First-principles data

GGA-PBEsol gives LiAg2Ge in Fm-3m an atomic volume of 15.6 Å³/atom. Measurements on it find a volume of 15.82 Å³/atom (diffraction). vdW-DF-C09 predicts that RuO2 in Pa-3 has an atomic volume of 9.4 Å³/atom. When RuO2 (P42/mnm) is measured, the volume is 10.46 Å³/atom (diffraction). SevenNet-0 (machine-learned potential) predicts that dysprosium(III) oxide in P-3m1 has an atomic volume of 13.8 Å³/atom. Experiment gives Dy2O3 (Ia-3) a volume of 15.01 Å³/atom (diffraction). GGA-PBEsol predicts that Zr3NbC4 in R-3m (+2% biaxial strain in the (0001) plane) has an atomic volume of 12.6 Å³/atom. GGA-PBE gives Ru4YLaSb4 in C2/m (-0.75% [001] uniaxial strain) an atomic volume of 21.7 Å³/atom. GGA-PBEsol gives SnGe4S5 in Cm an atomic volume of 20.3 Å³/atom. GGA-PBE gives Pd6GeSi2 in P-6 (+1% [0001] uniaxial strain) an atomic volume of 14.8 Å³/atom. PET-OMAD-S (machine-learned potential) predicts that In3SbPAs in P3m1 has an atomic volume of 29.2 Å³/atom. SevenNet-l3i5 (machine-learned potential) predicts that Hf2Ta3WC6 in C2 (+2% uniaxial strain along [100]) has an atomic volume of 11.6 Å³/atom. EAM (force field) gives Al5CuMoTa in P4/mmm (biaxial ε_∥ = -1%, (001) plane) an atomic volume of 16.0 Å³/atom. GGA-PBE gives Zn5Co8B4 in Cmmm an atomic volume of 10.1 Å³/atom. PET-MAD-S 1.6 (machine-learned potential) predicts that Ga4N2PAs in I-42m (biaxial ε_∥ = +3%, (110) plane) has an atomic volume of 16.6 Å³/atom.